Hf3S4Te2 in C2/m, (100)-plane biaxial strain: -1% by rVV10 (remark: without LO-TO splitting) → highest optical phonon frequency at Γ 315 cm⁻¹
CuHg2InTe4 in Cm, (010)-plane biaxial strain: +2.4% by PBEsol (remark: without LO-TO splitting) → highest optical phonon frequency at Γ 162 cm⁻¹
Sr2GeAl7 in P-4m2 by SevenNet-0 (machine-learned potential) (remark: without LO-TO splitting) → highest optical phonon frequency at Γ 312 cm⁻¹
Si in Ia-3, at 4 GPa by SG4 (remark: without LO-TO splitting) → highest optical phonon frequency at Γ 511 cm⁻¹ [measured: Si (Fd-3m) at ambient pressure: highest zone-centre phonon 523 cm⁻¹ (298 K, Raman scattering)]
strontium triarsenide in C2/m by PBEsol (remark: without LO-TO splitting) → highest optical phonon frequency at Γ 237 cm⁻¹
SrPd2As2 in I4/mmm by r2SCAN (remark: without LO-TO splitting) → highest optical phonon frequency at Γ 197 cm⁻¹
Cs3RbAu2P2 in Pm by PBEsol (remark: without LO-TO splitting) → highest optical phonon frequency at Γ 303 cm⁻¹
Na3Sr3AsSb2 in P-62m, under 3 GPa by PBEsol (remark: without LO-TO splitting) → highest optical phonon frequency at Γ 225 cm⁻¹
ScInSb2Te6 in R3m by rVV10 (remark: without LO-TO splitting) → highest optical phonon frequency at Γ 210 cm⁻¹
BaNi2P2 in I4/mmm, (001)-plane biaxial strain: +3.6%, cell clamped out of plane by CHGNet 0.3.0 (machine-learned potential) (remark: without LO-TO splitting) → highest optical phonon frequency at Γ 220 cm⁻¹
MgLaCu2 in Fm-3m, (111)-plane biaxial strain: +1.2% by PET-OMAD-S (machine-learned potential) (remark: without LO-TO splitting) → highest optical phonon frequency at Γ 211 cm⁻¹
NaKInGaF6 in F-43m, [001], [110] shear strain component = +1.5% by PBEsol (remark: without LO-TO splitting) → highest optical phonon frequency at Γ 523 cm⁻¹
half-Heusler TiPdSn by PBEsol (remark: without LO-TO splitting) → highest optical phonon frequency at Γ 222 cm⁻¹
Cd3ZnSe4 in Amm2 by HSE06 (remark: without LO-TO splitting) → highest optical phonon frequency at Γ 193 cm⁻¹
Ga4Se3S in P6_3mc, (0001)-plane biaxial strain: -1.2% by HSE06+D3(BJ) (remark: without LO-TO splitting) → highest optical phonon frequency at Γ 352 cm⁻¹ [measured: unstrained Ga4Se3S (alloy, P-6m2): highest zone-centre phonon 324.9 cm⁻¹ (300 K, Raman scattering)]
Mg2Zn3S4Se in R3m by PET-OMAD-S (machine-learned potential) (remark: without LO-TO splitting) → highest optical phonon frequency at Γ 399 cm⁻¹
Bi2Se3 in P-421c by r2SCAN (remark: without LO-TO splitting) → highest optical phonon frequency at Γ 195 cm⁻¹ [measured: Bi2Se3 (R-3m): highest zone-centre phonon 172.5 cm⁻¹ (Raman)]
HfAuZn2 in F-43m by SevenNet-l3i5 (machine-learned potential) (remark: without LO-TO splitting) → highest optical phonon frequency at Γ 135 cm⁻¹
CaPtWO6 in P312, in the SrPtWO6 lattice by PET-OMAD-S (machine-learned potential) (remark: without LO-TO splitting) → highest optical phonon frequency at Γ 719 cm⁻¹
YLu3Zr2P6 in Amm2, +0.75% biaxial strain in the (010) plane by PBEsol (remark: without LO-TO splitting) → highest optical phonon frequency at Γ 353 cm⁻¹
Mg3RhGa2 in Immm by HSE06 (remark: doubtful: it relaxed to a cell whose proportions differ from the given one's by over 8%; without LO-TO splitting) → highest optical phonon frequency at Γ 290 cm⁻¹
FeSi-type ruthenium monosilicide, +3% axial strain along [001] at fixed cross-section by rVV10 (remark: without LO-TO splitting) → highest optical phonon frequency at Γ 414 cm⁻¹
NbCr2C2N in Amm2, in the NbW2C2N lattice by r2SCAN (remark: without LO-TO splitting) → highest optical phonon frequency at Γ 559 cm⁻¹
TiPd2Zn in I4/mmm by PET-OMAD-S (machine-learned potential) (remark: without LO-TO splitting) → highest optical phonon frequency at Γ 234 cm⁻¹
Y2ScInN4 in Pmmm by PBEsol (remark: without LO-TO splitting) → highest optical phonon frequency at Γ 591 cm⁻¹
Ga5Al3P8 in P3m1 by PBEsol (remark: without LO-TO splitting) → highest optical phonon frequency at Γ 468 cm⁻¹
Na2HgSiS4 in I-42m, uniaxial strain ε = -4.5% along [110] by HISS (remark: without LO-TO splitting) → highest optical phonon frequency at Γ 572 cm⁻¹
BeGaAlSe4 in I-4, (001)-plane biaxial strain: +0.8% by B3LYP+SOC (remark: without LO-TO splitting) → highest optical phonon frequency at Γ 460 cm⁻¹
SrNi2Si2 in I4/mmm, (001)-plane biaxial strain: -3.6% by HSE06 (remark: without LO-TO splitting) → highest optical phonon frequency at Γ 364 cm⁻¹
In4GeSb2Se in I-42m, in the In4GeSb2Te lattice by PET-MAD-S 1.6+D3(BJ) (machine-learned potential) (remark: without LO-TO splitting) → highest optical phonon frequency at Γ 213 cm⁻¹
CsNa2Bi in Pmmn, -1.5% uniaxial strain along [010], other dimensions held by HSE06 (remark: without LO-TO splitting) → highest optical phonon frequency at Γ 184 cm⁻¹
K2WO2F4 in C2/m by PBEsol (remark: without LO-TO splitting) → highest optical phonon frequency at Γ 853 cm⁻¹